Simulation summary

monoclinic HfZrCl₈ [No. 3] / PET-OMAD-S+D3(BJ) (machine-learned potential) / formation energy: -1.92 eV/atom
trigonal In₃Al₃P₃SbAs₂ [No. 157] / PET-OMat-S (machine-learned potential) / volume: 25.9 Å³/atom
monoclinic Sc₃GaAlN₅ [No. 8] / PBE / theoretical band gap: 0.83 eV
Ti, (10-10) film, about 11 Å thick, with Ta for the outermost Ti / PBEsol / work function: 4.01 eV
M'-YTaO₄, (010) face, thickness t = 10.8 Å / PBE (remark: doubtful: it includes the strain energy of another functional's geometry) / surface energy: 0.60 J/m2
tetragonal ZrTiO₄ [No. 119], (100) face, thickness t = 3.9 Å / PBE / theoretical smallest direct gap: 3.836 eV [observed: bulk ZrTiO4 (alloy, Pbcn): band gap 3.65 eV (diffuse reflectance at room temperature)]
W2MoSi6 [C222] / PBEsol / lattice constant a: 4.575 Å / lattice constant b: 7.933 Å / lattice constant c: 6.594 Å
monoclinic AlPO₄ [No. 4], (001) face, thickness t = 4.5 Å / r2SCAN (remark: doubtful: it includes the strain energy of another functional's geometry) / surface energy: 0.55 J/m2
cubic ZrTi₃N₄ [No. 221], Pb-for-Zr substitution (PbZr), substitution level 1/4 / rev-vdW-DF2 / density of states within about 0.4 eV of the Fermi level: 0.417 states/eV per atom
PtNiAl2 [I4/mmm], (100) surface, 10.4 Å film / PBEsol / density of states within about 0.2 eV of the Fermi level: 0.410 states/eV per atom
tetragonal HfCuGe [No. 139], (001) face, thickness t = 20.0 Å / PBEsol / work function: 3.48 eV
ScGaN2 [P3m1], (11-20) surface, 6.7 Å film / PW91 / ionization potential: 4.53 eV
monoclinic Sb₄SeTe₅ [No. 12], 2D form, 1 ML / r2SCAN+D3(BJ) / ionization potential: 5.01 eV
monoclinic Nb₃Zr₂N₅ [No. 12] / SevenNet-0 (machine-learned potential) / volume: 11.6 Å³/atom
RhCo, (001)-oriented film, ~8 Å slab cut parallel to {10-11} of the hexagonal parent structure, with Ru occupying the outermost Co sites / r2SCAN / magnetic moment: 0.78 μB/atom
monoclinic In₃Ga₂AlP₆ [No. 8], N-for-P substitution (NP) (site 4 of 6), substitution level 1/18 / PBE / lattice constant a: 14.88 Å / lattice constant b: 4.002 Å / lattice constant c: 9.573 Å / mean distance from the doped site to its 4 nearest neighbours: 2.197 Å / change in volume per atom: -2.801 %
α-Sr2VO4 [I4/mmm], (001) surface, 18.8 Å film / PBE (remark: doubtful: it includes the strain energy of another functional's geometry) / surface energy: 0.58 J/m2
rhombohedral MgZnSnGeO₆ [No. 146] / RPBE / hole mass (harmonic mean over directions): 3.590 m_e / energy of mixing from MgZnSn2O6 and MgZnGe2O6 in the R3 structure: 4.949 meV/atom
beta-Si₃N₄, C-for-N substitution (CN) (site 2 of 2), dopant: C, 6.25% / r2SCAN / net spin moment of the cell: 0.999 μB / largest spin moment on one atom: 0.392 μB
tetragonal GaAl₃P₂Sb₂ [No. 115] / PBE / lattice constant a: 4.153 Å / lattice constant c: 11.64 Å
C54 TiSi₂ [No. 70], (001) face, thickness t = 4.3 Å / PBE / work function: 3.94 eV [observed: TiSi2 (Fddd): work function 3.95 eV]
rhombohedral InGaPSb [No. 160], neutral antisite Ga on the In sublattice (GaIn) (next to 1 P and 3 Sb), relative to the pure elements, supercell of 32 atoms / r2SCAN / formation energy: -0.33 eV
hexagonal Mg₂Sn [No. 189], (10-10) face, thickness t = 19.4 Å / LDA / work function: 3.85 eV
LaYO3 [P3m1], (11-20) surface, 7.6 Å film / optB88-vdW / ionization potential: 4.39 eV
trigonal GeSiCSn [No. 156], (11-20) face, thickness t = 3.8 Å / PBE / electron affinity: 3.99 eV
defect chalcopyrite ZnAl₂Se₄, Cd-for-Al substitution (CdAl) (site 1 of 2), substitution level 1/10 / PBE / lattice constant a: 5.611 Å / lattice constant c: 11.15 Å / mean distance from the doped site to its 4 nearest neighbours: 2.646 Å / change in volume per atom: 0.832 %
CdI2-type FeI₂, neutral interstitial H atom (Hᵢ), periodic cell with 27 atoms / LDA / density of states within about 0.4 eV of the Fermi level: 1.042 states/eV per atom / spin polarisation near the Fermi level: -96.99 % / net spin moment of the cell: 35 μB / largest spin moment on one atom: 3.425 μB
In2Ga4P3Sb3 [Pmm2] / r2SCAN / lattice constant a: 4.175 Å / lattice constant b: 12.78 Å / lattice constant c: 5.868 Å
AlN [Fm-3m], (001) surface, 4.0 Å film / HSE06@PBE / theoretical band gap: 4.14 eV [observed: bulk AlN (hexagonal): band gap 6.2 eV (300 K, direct)]
MgZrN2 [R-3m], (11-20) surface, 4.8 Å film / PBE / mean distance to the nearest neighbour: 2.169 Å / distance between the film's outermost nuclei: 3.112 Å / shortest distance between two atoms: 2.139 Å
trigonal GeSi₁₅ [No. 156], P-for-Si substitution (PSi) (site 1 of 15), substitution level 1/45 / PBEsol / lattice constant a: 3.842 Å / lattice constant c: 25.25 Å / mean distance from the doped site to its 4 nearest neighbours: 2.335 Å / change in volume per atom: -0.405 %
monoclinic Sn₂GeSi₇ [No. 8], neutral vacancy on the Si sublattice (VSi) (site 1 of 7), periodic cell with 30 atoms / r2SCAN (remark: doubtful: a label or description may not fit the structure that was computed) / mean outward shift of the defect site's first shell of neighbours: -0.481 Å